With r²SCAN, we obtain for Au2CoSn [F-43m, #216] (remark: doubtful) an average volume per atom of 17.6 Å3/atom.
Calculations on MgTi3Ru4 [R-3m] with r2SCAN+SOC yield an average volume per atom of 14.4 Å3/atom.
Calculations on Mg3BN3 [P4/mmm] (-0.75% biaxial strain in the (100) plane) with WC yield an average volume per atom of 10.8 Å3/atom. Experimentally, unstrained Mg3BN3 (P63/mmc) has a volume of 12.46 Å³/atom (diffraction).
With PET-OMat-S (machine-learned potential), we obtain for CuSn2Bi [P21/m, #11] (remark: doubtful) an average volume per atom of 24.3 Å3/atom.